Calculations on the Zr-Ir-Zn compound ZrIr2Zn [P4/mmm] (+1.5% biaxial strain in the (110) plane) with HSE12s yield a calculated Eg of 0.00 eV. With r²SCAN, we obtain for Al3As3Ga4Sb4 [R3m] (remark: doubtful: the gap is so narrow that the bands may be crossed or inverted) a calculated minimum vertical band gap of 0.036 eV. Calculations on rock-salt TiN [Fm-3m] with r²SCAN yield a D(E) averaged from about 0.2 eV below to about 0.2 eV above EF of 0.408 states/eV per atom, an average electron speed at the Fermi level of 7.259 10⁵ m/s, a directionally averaged bare plasma frequency of 7.849 eV and a ρ × λ (directional average) of 6.037 10⁻¹⁶ Ω m². Measurements on TiN (Fm-3m) find a plasma energy of 7 eV. With LDA, we obtain for CsCaLaBr6 [P312] (remark: doubtful: it relaxed to a cell whose proportions differ from the given one's by over 8%) a formation energy of -2.32 eV/atom. With PBEsol, we obtain for CdMgS2Te2Zn2 [P2] an electron effective mass m* of 0.13 mₑ. Calculations on CN [Pnnm] with r²SCAN yield a formation energy of 0.34 eV/atom. Calculations on antifluorite CMg2 (+2.25% biaxial strain in the (110) plane, other dimensions held) with r2SCAN+D4 yield a calculated Eg of 1.03 eV. With PBEsol, we obtain for sodium aluminum selenide (NaAlSe2) [C2] a mean atomic volume of 36.7 Å³ per atom. When NaAlSe2 (C2/c) is measured, the volume is 24.88 Å³/atom (diffraction). With PET-MAD-S 1.6 (machine-learned potential), we obtain for ordered GaP0.25As0.75 [P-43m] a mean atomic volume of 22.2 Å³ per atom. With PBEsol+DMFT, we obtain for V3Al [P4/mmm] (-2.4% biaxial strain in the (100) plane) a maximum long-time d-shell magnetic moment in the paramagnetic phase of 0.231 μ_B, a largest instantaneous d-shell magnetic moment of 1.921 μ_B and a quasi-particle mass in units of the bare band mass of 1.282. With r²SCAN, we obtain for AlB3N4 [P-43m] (+1.5% uniaxial strain along [111]) a mean atomic volume of 7.1 Å³ per atom. With r²SCAN, we obtain for the V-Cr-Rh compound VCr2Rh9 [P-3m1] a lowest q = 0 optical phonon frequency ν_opt (minus sign if imaginary) of 103.7 cm^-1.